[WC] HfZrC2 (space group #164): computed band gap = 0.00 eV
[HSE06] ZnLa2MnO6 (space group #148): computed band gap = 3.38 eV
[PBEsol] Ag2MnSiSSe3 (space group #8): computed band gap = 0.43 eV
[HISS] Be8HfSc3 (space group #69): computed band gap = 0.00 eV
[r²SCAN] RhGa2 (space group P4/mmm), on the lattice of CoGa2: computed band gap = 0.00 eV
[HSE06] C4H7I2NTe2 (space group #9): computed band gap = 2.74 eV
[optB88-vdW] CsBrF6 (space group #166): computed band gap = 3.26 eV
[r²SCAN] GeTe5 (space group #63): computed band gap = 0.00 eV
[HSE06] La2Co4SiGeN2 (space group #38), alternating spin-up and spin-down (010) planes: computed band gap = 0.00 eV
[r²SCAN+D3(BJ)] C2H2N6O4 (space group #14), at 4 GPa: computed band gap = 3.26 eV
[HSE06] VIrGe (space group P-42m), on the lattice of TaIrGe: computed band gap = 0.74 eV
[vdW-DF-C09] CaBe2Ge2-type YIr2Si2, uniaxial [001] strain of -1.2%: computed band gap = 0.00 eV [experimental value: unstrained YIr2Si2 (P4/nmm): band gap = 0 eV (a metal, no gap)]
[PBEsol+D3] Li4SnSiS6 (space group #1), +4.5% uniaxial deformation along [100], cell otherwise fixed: computed band gap = 2.20 eV
[DD-r²SCANH] SbGaCl6 (space group #5): computed band gap = 4.86 eV
[r²SCAN] Ca3Mg2Cu2P4 (space group P-3m1): computed band gap = 0.56 eV
[HSE06] MgHgZn2Te4 (space group #160): computed band gap = 1.32 eV